Calculated properties

[PET-OMAD-S (machine-learned potential)] ordered Sc0.5Al0.5N in #160: VRH shear modulus G = 63.71 GPa, E_Hill = 169.1 GPa, elastic stiffness coefficient c11 = 271.6 GPa, elastic stiffness coefficient c12 = 107.7 GPa, elastic stiffness coefficient c13 = 97.02 GPa, elastic stiffness coefficient c33 = 324.3 GPa
[PET-OMAD-S (machine-learned potential)] Al4P3As in P-4m2: VRH shear modulus G = 40.83 GPa, E_Hill = 104.5 GPa, elastic stiffness coefficient c11 = 141.9 GPa, elastic stiffness coefficient c12 = 34.68 GPa, elastic stiffness coefficient c13 = 60.42 GPa, elastic stiffness coefficient c33 = 115.0 GPa
[PET-MAD-S 1.6 (machine-learned potential)] TiAgAl2 in P-6m2: VRH shear modulus G = 50.60 GPa, E_Hill = 128.7 GPa, elastic stiffness coefficient c11 = 144.8 GPa, elastic stiffness coefficient c12 = 65.07 GPa, elastic stiffness coefficient c13 = 59.55 GPa, elastic stiffness coefficient c33 = 193.9 GPa
[PET-OMAD-S (machine-learned potential)] scheelite WCaO4: VRH shear modulus G = 28.38 GPa, E_Hill = 76.34 GPa, elastic stiffness coefficient c11 = 143.0 GPa, elastic stiffness coefficient c12 = 69.64 GPa, elastic stiffness coefficient c13 = 47.53 GPa, elastic stiffness coefficient c33 = 127.9 GPa; vs experimental value: shear modulus 37.18 GPa (tetragonal, 295 K, Hill average of measured adiabatic single-crystal elastic constants), Young's modulus 96 GPa, C11 150.6 GPa (4.2 K, ultrasound velocities), C12 65.9 GPa (4.2 K, ultrasound velocities), C13 41 GPa (scheelite, single crystal, 298 K), C33 125 GPa (scheelite, single crystal, 298 K)
[PET-OMAD-S (machine-learned potential)] cubic HgF2: VRH shear modulus G = 6.97 GPa, E_Hill = 20.46 GPa, elastic stiffness coefficient c11 = 143.8 GPa, elastic stiffness coefficient c12 = 85.24 GPa, elastic stiffness coefficient c44 = 1.00 GPa, maximum zone-centre vibrational frequency of the computational cell = 350.0 cm^-1
[PET-OMat-S (machine-learned potential)] Al2CuNi in #123: VRH shear modulus G = 55.81 GPa, E_Hill = 147.4 GPa, elastic stiffness coefficient c11 = 170.0 GPa, elastic stiffness coefficient c12 = 123.2 GPa, elastic stiffness coefficient c13 = 121.0 GPa, elastic stiffness coefficient c33 = 163.5 GPa
[PET-OMAD-S (machine-learned potential)] ordered HfNiSn0.75Ge0.25 in #215: VRH shear modulus G = 71.51 GPa, E_Hill = 181.6 GPa, maximum zone-centre vibrational frequency of the computational cell = 240.5 cm^-1, excess enthalpy over a mechanical mixture of F-43m HfNiSn and F-43m HfNiGe = 16.55 meV/atom, polycrystalline Poisson's ratio ν (Hill average) = 0.270, longitudinal acoustic velocity (polycrystalline average) = 4.609 km/s
[EAM (force field)] W2TaTi in #123: VRH shear modulus G = 100.8 GPa, E_Hill = 262.1 GPa, elastic stiffness coefficient c11 = 366.4 GPa, elastic stiffness coefficient c12 = 119.6 GPa, elastic stiffness coefficient c13 = 168.1 GPa, elastic stiffness coefficient c33 = 322.8 GPa
[PBEsol] AlSb, -3% biaxial strain in the (110) plane: VRH shear modulus G = 29.12 GPa, E_Hill = 75.68 GPa, energy relative to the unstrained structure = 17.89 meV/atom, average in-plane normal stress (+ tensile, − compressive) = -3.338 GPa, polycrystalline Poisson's ratio ν (Hill average) = 0.299; vs experimental value: unstrained AlSb (F-43m): shear modulus 31.9 GPa; unstrained AlSb (zincblende, F-43m): Young's modulus 79.4 GPa (isotropic polycrystal average), Poisson's ratio 0.33
[PET-OMAD-S (machine-learned potential)] hexagonal diamond Sn in #194: VRH shear modulus G = 16.67 GPa, E_Hill = 43.99 GPa, elastic stiffness coefficient c11 = 63.16 GPa, elastic stiffness coefficient c12 = 30.56 GPa, elastic stiffness coefficient c13 = 26.99 GPa, elastic stiffness coefficient c33 = 70.21 GPa; vs experimental value: Sn (I41/amd): shear modulus 18.4 GPa (cast), Young's modulus 49.9 GPa (cast)
[LDA] NaCl-type BaS, at 1 GPa: VRH shear modulus G = 28.31 GPa, E_Hill = 72.59 GPa, elastic stiffness coefficient c11 = 127.9 GPa, elastic stiffness coefficient c12 = 19.33 GPa, elastic stiffness coefficient c44 = 17.73 GPa
[SevenNet-0 (machine-learned potential)] AlRu2Nb in #123: VRH shear modulus G = 51.02 GPa, E_Hill = 142.6 GPa, elastic stiffness coefficient c11 = 313.7 GPa, elastic stiffness coefficient c12 = 194.1 GPa, elastic stiffness coefficient c13 = 198.2 GPa, elastic stiffness coefficient c33 = 274.0 GPa
[PET-OMAD-S (machine-learned potential)] VTaN2 in #187: VRH shear modulus G = 215.4 GPa, E_Hill = 525.1 GPa, elastic stiffness coefficient c11 = 577.1 GPa, elastic stiffness coefficient c12 = 159.4 GPa, elastic stiffness coefficient c13 = 148.7 GPa, elastic stiffness coefficient c33 = 749.8 GPa
[PBEsol] wurtzite InN in P63mc, +1.5% biaxial strain in the (0001) plane: VRH shear modulus G = 54.46 GPa, E_Hill = 142.6 GPa, elastic stiffness coefficient c11 = 204.9 GPa, elastic stiffness coefficient c12 = 94.60 GPa, elastic stiffness coefficient c13 = 81.68 GPa, elastic stiffness coefficient c33 = 196.7 GPa; vs experimental value: InN (P63mc): C11 225 GPa (film, grazing-incidence inelastic x-ray scattering), C13 108 GPa (film, grazing-incidence inelastic x-ray scattering), C33 265 GPa (film, grazing-incidence inelastic x-ray scattering); unstrained InN (wurtzite, P63mc): C12 104 GPa (300 K)
[PBEsol] iodargyrite (AgI), at 2 GPa: VRH shear modulus G = 4.54 GPa, E_Hill = 13.18 GPa, elastic stiffness coefficient c11 = 50.09 GPa, elastic stiffness coefficient c12 = 41.69 GPa, elastic stiffness coefficient c13 = 39.87 GPa; vs experimental value: AgI (wurtzite, P63mc) at ambient pressure: shear modulus 4.39 GPa (298 K, Hill average of measured single-crystal constants, ultrasonic pulse), C11 29.3 GPa (298 K), C12 21.3 GPa (298 K), C13 19.6 GPa (298 K); AgI (β, P63mc) at ambient pressure: Young's modulus 12 GPa
[PBEsol] L12 LaSn3 in Pm-3m: VRH shear modulus G = 32.80 GPa, E_Hill = 83.99 GPa, elastic stiffness coefficient c11 = 93.90 GPa, elastic stiffness coefficient c12 = 48.57 GPa, elastic stiffness coefficient c44 = 42.03 GPa, polycrystalline Poisson's ratio ν (Hill average) = 0.280; vs experimental value: Young's modulus 64 GPa (nanoindentation), C11 70.5 GPa (295 K, inelastic neutron scattering), C12 42 GPa (295 K, inelastic neutron scattering), C44 33.5 GPa (295 K, inelastic neutron scattering)
[PET-OMAD-S (machine-learned potential)] rock-salt RbCl in #225: VRH shear modulus G = 8.41 GPa, E_Hill = 21.54 GPa, elastic stiffness coefficient c11 = 37.84 GPa, elastic stiffness coefficient c12 = 5.57 GPa, elastic stiffness coefficient c44 = 5.27 GPa, polycrystalline Poisson's ratio ν (Hill average) = 0.280; vs experimental value: shear modulus 7.63 GPa, Young's modulus 21 GPa (cubic, polycrystal, 293 K), C11 37.2 GPa (single crystal, ultrasonic), C12 6.2 GPa (cubic, 298 K), C44 4.78 GPa (300 K), Poisson's ratio 0.29 (cubic, 293 K, polycrystalline average calculated from single-crystal elastic data)
[PBEsol] La3KCs2S6 in #12: VRH shear modulus G = 21.64 GPa, E_Hill = 55.10 GPa, maximum zone-centre vibrational frequency of the computational cell = 243.4 cm^-1, excess enthalpy over a mechanical mixture of R-3m KLaS2 and R-3m CsLaS2 = 12.80 meV/atom, polycrystalline Poisson's ratio ν (Hill average) = 0.273, longitudinal acoustic velocity (polycrystalline average) = 4.099 km/s
[EAM (force field)] Pb3Al in #221: VRH shear modulus G = 13.65 GPa, E_Hill = 37.76 GPa, maximum zone-centre vibrational frequency of the computational cell = 116.8 cm^-1, polycrystalline Poisson's ratio ν (Hill average) = 0.384, longitudinal acoustic velocity (polycrystalline average) = 2.710 km/s, polycrystalline transverse sound velocity = 1.178 km/s
[PET-OMat-S (machine-learned potential)] VTaTiC3 in #107: VRH shear modulus G = 184.8 GPa, E_Hill = 453.2 GPa, elastic stiffness coefficient c11 = 517.6 GPa, elastic stiffness coefficient c12 = 190.3 GPa, elastic stiffness coefficient c13 = 123.6 GPa, elastic stiffness coefficient c33 = 574.4 GPa
[PET-OMAD-S (machine-learned potential)] YPtAs in F-43m: VRH shear modulus G = 36.91 GPa, E_Hill = 99.85 GPa, elastic stiffness coefficient c11 = 157.0 GPa, elastic stiffness coefficient c12 = 90.76 GPa, elastic stiffness coefficient c44 = 39.68 GPa, polycrystalline Poisson's ratio ν (Hill average) = 0.352
[PBEsol] lonsdaleite Si: VRH shear modulus G = 60.79 GPa, E_Hill = 149.9 GPa, elastic stiffness coefficient c11 = 185.7 GPa, elastic stiffness coefficient c12 = 53.62 GPa, elastic stiffness coefficient c13 = 37.84 GPa; vs experimental value: Si (Fd-3m): shear modulus 63.7 GPa (300 K, sqrt(C44(C11-C12)/2) from single-crystal constants); Si (diamond, Fd-3m): Young's modulus 160 GPa
[MACE-MPA-0+D3(BJ) (machine-learned potential)] MgGeO3 in #167: VRH shear modulus G = 62.80 GPa, E_Hill = 159.3 GPa, elastic stiffness coefficient c11 = 258.6 GPa, elastic stiffness coefficient c12 = 105.5 GPa, elastic stiffness coefficient c13 = 47.57 GPa, elastic stiffness coefficient c33 = 161.0 GPa
[PBEsol] CsCl-type RbBr in Pm-3m: VRH shear modulus G = 9.87 GPa, E_Hill = 24.85 GPa, elastic stiffness coefficient c11 = 37.40 GPa, elastic stiffness coefficient c12 = 7.04 GPa, elastic stiffness coefficient c44 = 7.35 GPa; vs experimental value: RbBr (Fm-3m): shear modulus 6.46 GPa; RbBr (NaCl structure, Fm-3m): Young's modulus 16.71 GPa (polycrystal, 298 K, Voigt-Reuss-Hill average of single-crystal constants, from single-crystal elastic constants)